r2SCAN+rVV10 predicts that K4Ti2(O2)2F8·H2O (C2/c, No. 15) has a theoretical band gap of 3.18 eV.

Measurements on Ba2F2Se3Sn (orthorhombic) find a band gap of 2.49 eV. HSE06 gives Ba2F2Se3Sn (Pnma, No. 62) a theoretical band gap of 2.77 eV.

HSE06 predicts that AsLi3 (P63/mmc, No. 194) has a theoretical band gap of 1.16 eV.

When CuIn5S8 (alloy, Fd-3m) is measured, the band gap is 1.5 eV (optical gap). r2SCAN+rVV10 predicts that CuIn5S8 (C2) has a theoretical band gap of 0.65 eV.